HSE03 run on ordered HfTe0.5Se0.5 in P-6m2 finished: calculated bandgap = 0.00 eV
r²SCAN run on SiC in P3m1 finished: heat of formation = -0.35 eV/atom; vs measured: SiC (phase not stated): formation enthalpy -65.3 kJ/mol (298 K)
GGA-PBEsol run on K2MgGeS4 in I-42m finished: frequency of the lowest Γ-point optical mode (negative values denote imaginary frequencies) = 90.26 cm-1, orientationally averaged electronic relative permittivity εr,∞ = 4.513, long-wavelength index of refraction (isotropic average) = 2.124, double refraction (ne − no) = 0.131
r²SCAN run on MoIr3 in Cmcm finished: V/N = 14.4 Å3/atom; vs measured: MoIr3 (P63/mmc): volume 14.29 Å³/atom (diffraction)
EAM (force field) run on FeCo9Pd2 in P3m1, cell parameters taken from FeCo9Ni2 finished: compression modulus = 238 GPa
optB88-vdW run on C54 titanium digermanide in Fddd finished: density of states within about 0.2 eV of the Fermi energy = 0.370 states/eV per atom
MACE-MPA-0 (machine-learned potential) run on AuCuSb2O2Se2 in P-4m2 finished: V/N = 17.9 Å3/atom
optB88-vdW run on Na2MgBr2Cl2 in I4/mmm finished: calculated direct band gap = 3.899 eV
WC run on D019 Fe3Ga in P63/mmc, +3% biaxial strain in the (0001) plane finished: density of states within about 0.2 eV of the Fermi energy = 0.720 states/eV per atom, spin polarization near the Fermi level = 1.03 %, maximum site-projected spin moment = 2.158 μ_B; vs measured: unstrained Fe3Ga (Fm-3m): ordered moment 2.18 μB (for Fe, 298 K, site D)
PET-MAD-S 1.6 (machine-learned potential) run on In2AlBN4 in Pm finished: heat of formation = -0.46 eV/atom
HLE17 run on CaHfN2 in R-3m, ordered P2/m structure finished: calculated bandgap = 1.02 eV
MACE-MPA-0 (machine-learned potential) run on Mg3Hg3Se2Te4 in P3m1 finished: compression modulus = 35 GPa
HSE06 run on Li3Ba2SrAsSb2 in Amm2 finished: calculated direct band gap = 1.466 eV
TPSSh run on Te in P3121, +2.4% uniaxial strain along [0001] finished: V/N = 34.9 Å3/atom; vs measured: unstrained Te (P3121): volume 33.94 Å³/atom (diffraction)
HSE06 run on MgSc2Rh in P4/mmm (remark: without LO-TO splitting) finished: highest phonon wavenumber at q = 0 (without LO–TO splitting) = 251 cm-1
HSEsol run on ScAuSn in P-6m2 finished: density of states within about 0.2 eV of the Fermi energy = 0.376 states/eV per atom, ⟨vF⟩ = 6.731 10⁵ m/s
LDA run on ScSb3Se4Te2 in Cm, uniaxial strain ε = -2% along [010] finished: calculated bandgap = 0.52 eV
MS1 run on In5Al2N3Sb4 in R3m (remark: doubtful: it includes the strain energy of another functional's geometry) finished: heat of formation = 0.25 eV/atom
PET-MAD-S 1.6 (machine-learned potential) run on Fr3CsBrCl3 in Amm2 finished: heat of formation = -2.10 eV/atom
LDA run on CrPdP in P-62m, spins up-up-down finished: density of states within about 0.2 eV of the Fermi energy = 0.896 states/eV per atom, spin polarization near the Fermi level = -10.33 %, maximum site-projected spin moment = 2.501 μ_B, E − E(FM start) = 90.25 meV per Cr atom
HSE06 run on ordered Ga0.25In0.25Al0.5N in C2/m, uniaxial ε_[001] = +1.5%, ε⊥ = 0 finished: calculated direct band gap = 3.495 eV, strain energy = 2.736 meV per atom, tension-positive uniaxial stress = 6.044 GPa
GGA-PBEsol run on InGa2B3As6 in P3m1 finished: heat of formation = 0.13 eV/atom
PET-OMat-S (machine-learned potential) run on MnCoPd2Ni2 in P2/m, uniaxial strain ε = -0.75% along [010] finished: V/N = 12.8 Å3/atom
r²SCAN run on Ge in R-3m finished: density of states within about 0.2 eV of the Fermi energy = 0.444 states/eV per atom, ⟨vF⟩ = 14.57 10⁵ m/s